Computed values

Al1 Ga1 N2, (110) slab, approx. thickness: 10 Å, orientation: {100} (parent cubic basis) / HSE06@PBE / calculated energy band gap: 1.82 eV
Ge1 S1 Se1 in P2/m, no. 10, isolated sheet, layer count 3 / DFT-LDA / calculated energy band gap: 0.00 eV
rutile TiO₂ in P4₂/mnm, no. 136, (100) facet, 6.9 Å thick film / r2SCAN meta-GGA / calculated energy band gap: 2.55 eV [expt.: bulk TiO2 (rutile, P42/mnm): band gap 2.9 eV (indirect)]
Mo1 S4 W1 in C2/m, no. 12 / HSE06 hybrid DFT / calculated energy band gap: 1.38 eV [expt.: Mo1 S4 W1 (alloy, P63/mmc): band gap 1.4 eV (photoluminescence at ambient conditions)]
2H-SiC / HSE06 hybrid DFT / calculated energy band gap: 3.18 eV [expt.: band gap 3.3 eV (2H, 298 K, indirect, approximate)]
SrCa3Se4 in Pm-3m / GW (G0W0 from PBE) / calculated energy band gap: 3.49 eV
Mo3 Nb2, (100) slab, around 13 Å thick, {211} surface in the parent cubic setting, substitutional W on the outermost Mo sites / DFT (PBE) / calculated energy band gap: 0.00 eV
ferroelectric LiTaO₃ / PBE0@PBE / calculated energy band gap: 6.33 eV [expt.: band gap 4.8 eV (powder, UV-vis diffuse reflectance)]